Simulation summary

Compound, Space group, Case, experiment, Method, Remark, Result
Sr2RuS4, No. 139, under 2 GPa pressure, -, r2SCAN, -, a-axis length 4.510 Å; lattice constant c 15.29 Å; crystallographic density D_x 4.320 g/cm3; average distance from each atom to its closest neighbor 2.513 Å; shortest center-to-vertex distance in the Ru coordination polyhedron 2.255 Å; longest Ru–neighbour distance in the first coordination sphere 2.519 Å
Co, No. 223, -, "Co (hcp, P63/mmc): density 8.85 g/cm³ (298 K)", r2SCAN, -, crystallographic density D_x 8.960 g/cm3; average distance from each atom to its closest neighbor 2.284 Å; a-axis length 4.437 Å; average Co-site bond length (first coordination sphere) 2.557 Å
Mg2La3Sn, No. 65, uniaxial strain ε = -1.2% along [010], -, r2SCAN, -, calculated bandgap 0.00 eV
Cd2Hg4S3Se3, No. 156, (0001) plane strained biaxially by +1.2%, -, PET-OMat-S (machine-learned potential), -, volume 29.0 Å3/atom
SrPtCl6, R-3m, -, -, PET-OMat-S+D3(BJ) (machine-learned potential), -, stiffness matrix element C11 13.08 GPa; stiffness matrix element C12 10.41 GPa; stiffness matrix element C13 25.27 GPa; stiffness matrix element C33 76.03 GPa; stiffness matrix element C44 26.82 GPa
CaCoNiGe2, No. 119, (001) plane strained biaxially by -2%, -, PBEsol, -, strain component in the direction normal to (001) 2.154 %
Pb3SnHgS5, No. 160, -, -, LDA, doubtful: the gap is so narrow that the bands may be inverted, effective mass of electrons 0.14 mₑ
AgBGeO4, No. 82, -, -, HSE06, -, volume 12.0 Å3/atom
Ni3CuInBi, No. 187, -, -, PET-OMat-S (machine-learned potential), without LO-TO splitting, highest optical phonon frequency at Γ 204 cm-1
Al3B3As4Sb2, No. 156, -, -, PBEsol, -, formation energy from the elements 0.14 eV atom⁻¹
InCrBF6, P1, spins up-up-down, -, r2SCAN, -, calculated bandgap 2.03 eV
PbSnZn2Se4, No. 160, -, -, HSE06, -, calculated bandgap 0.00 eV
Pb4S3Te, C2/m, "+1.5% uniaxial strain along [100], other dimensions held", -, HSE06, -, average distance from each atom to its closest neighbor 3.021 Å; shortest center-to-vertex distance in the Te coordination polyhedron 3.159 Å; longest Te–neighbour distance in the first coordination sphere 3.212 Å
Cr2N, No. 60, -, "Cr2N (P-31m): formation enthalpy -114.22 kJ/mol, or -0.39461 eV/atom (298 K)", LDA, doubtful: it includes the strain energy of another functional's geometry, formation energy from the elements -0.65 eV atom⁻¹
CaPtGa6, No. 123, -, -, PET-OMAD-S (machine-learned potential), -, formation energy from the elements -0.47 eV atom⁻¹
YSc2Se3, No. 164, -, -, RPA@r2SCAN, -, formation energy from the elements -1.82 eV atom⁻¹
MnPt2PdCo2, No. 99, -, -, r2SCAN+rVV10, doubtful, volume 13.6 Å3/atom
Pu3Sn, No. 99, -, -, rev-vdW-DF2, doubtful: it includes the strain energy of another functional's geometry, formation energy from the elements -0.48 eV atom⁻¹
MgPt5Sn, No. 123, -, -, r2SCAN, -, volume 17.0 Å3/atom
Cu2TiSe2Te, No. 44, -, -, PBEsol, -, calculated E_g (direct) 0.400 eV
SmCo3B2, No. 191, -, volume 11.29 Å³/atom (diffraction), MACE-MPA-0 (machine-learned potential), -, volume 11.0 Å3/atom
Zr4Li, No. 12, -, -, PBEsol, -, volume 20.7 Å3/atom
ordered Pd4Te0.5Se0.5, No. 5, (001) plane strained biaxially by +1%, -, HSE03, -, electronic DOS in a window of about ±0.2 eV centered on the Fermi energy 0.505 states/eV per atom
CrAu2, No. 139, -, -, PBEsol, -, magnetic moment 0.00 μ_B/atom